trigonal NbMoSSe₃ [P3m1, no. 156] was studied in r2SCAN+rVV10, where its mean atomic volume equals 20.8 Å3/atom.
Within GGA-PBE, hexagonal magnesium sulfide (MgS) [P6₃mc, no. 186] is found to have a mean atomic volume of 23.1 Å3/atom. When MgS (Fm-3m) is measured, the volume is 17.61 Å³/atom (diffraction).
trigonal zinc germanium nitride (ZnGeN₂) [P3m1, no. 156] was studied in vdW-DF-cx, where its mean atomic volume equals 11.8 Å3/atom. In the lab, ZnGeN2 (Pna21) shows a volume of 11.40 Å³/atom (diffraction).
rhombohedral TaNb₂VC₃ [R3m, no. 160] was studied in MACE-MPA-0 (machine-learned potential), where its mean atomic volume equals 11.9 Å3/atom.
trigonal ordered In₀.₅Ga₀.₅Se [P3̄m1, no. 164] (+2.4% equibiaxial strain in (0001)) was studied in PBE+D3(BJ), where its mean atomic volume equals 27.8 Å3/atom.
Within PET-OMat-S (machine-learned potential), hexagonal ordered PbS₀.₂₅Se₀.₇₅ [P6̄m2, no. 187] is found to have a mean atomic volume of 35.9 Å3/atom.
Within PET-MAD-S 1.6+D3(BJ) (machine-learned potential), tetragonal LiCuBr₂ [P4̄m2, no. 115] (-0.75% equibiaxial strain in (001)) is found to have a mean atomic volume of 22.3 Å3/atom.
trigonal ordered CdS₀.₅Se₀.₅ [P3m1, no. 156] was studied in PET-OMat-S (machine-learned potential), where its mean atomic volume equals 28.0 Å3/atom.
trigonal CNb₂ [P3̄m1, no. 164] was studied in GGA-PBE, where its mean atomic volume equals 14.1 Å3/atom.
Within LDA, Y2ScInN4 [C2/m] is found to have a mean atomic volume of 12.8 Å3/atom.
rhombohedral CuIn [R3̄m, no. 166] (P = 5 GPa) was studied in GGA-PBEsol, where its mean atomic volume equals 16.6 Å3/atom.
rock-salt SnSb [Fm-3m] was studied in PET-OMat-S (machine-learned potential), where its mean atomic volume equals 29.5 Å3/atom. Experiment gives SnSb (Fm-3m) a volume of 28.79 Å³/atom (diffraction).
Within GFN1-xTB (tight binding), Ag3CuI4 [P-43m] (+2.4% biaxial strain in the (110) plane) is found to have a mean atomic volume of 34.9 Å3/atom.
tetragonal LiAlZr₂O₆ [P4/mmm, no. 123] was studied in rigid-ion Morse (force field), where its mean atomic volume equals 13.5 Å3/atom.
Within PET-MAD-S 1.6+D3(BJ) (machine-learned potential), hexagonal CsMgCl3 [P63/mmc] (-0.5% biaxial strain in the (0001) plane) is found to have a mean atomic volume of 27.4 Å3/atom.
Within GGA-PBE, hexagonal YCrIr₃B [P6/mmm, no. 191] is found to have a mean atomic volume of 15.3 Å3/atom.
CuPt-ordered InAs₀.₅Sb₀.₅ was studied in GGA-PBEsol, where its mean atomic volume equals 31.4 Å3/atom.
GeTi3O8 [R3m] (+1.2% biaxial strain in the (0001) plane) was studied in GFN1-xTB (tight binding), where its mean atomic volume equals 21.2 Å3/atom.
M-type lutetium tantalate was studied in MACE-MPA-0 (machine-learned potential), where its mean atomic volume equals 12.0 Å3/atom. As measured, LuTaO4 (P2/c) has a volume of 11.92 Å³/atom (diffraction).
cubic germanium antimonide (GeSb) [F4̄3m, no. 216] was studied in LDA, where its mean atomic volume equals 31.2 Å3/atom.
Within GGA-PBE, rock-salt AgCl [Fm-3m] (-1.5% biaxial strain in the (110) plane) is found to have a mean atomic volume of 21.9 Å3/atom. In experiments on unstrained AgCl (Fm-3m), the volume is 21.33 Å³/atom (diffraction).
Within PET-MAD-S 1.6 (machine-learned potential), orthorhombic ordered Ba₀.₅Ca₀.₅TiO₃ [Amm2, no. 38] is found to have a mean atomic volume of 12.2 Å3/atom.
Within GGA-PBE, ErNi5Sn [Pnma] is found to have a mean atomic volume of 14.1 Å3/atom.
InB7N6P2 [Cm] was studied in PBE+D3(BJ), where its mean atomic volume equals 10.9 Å3/atom.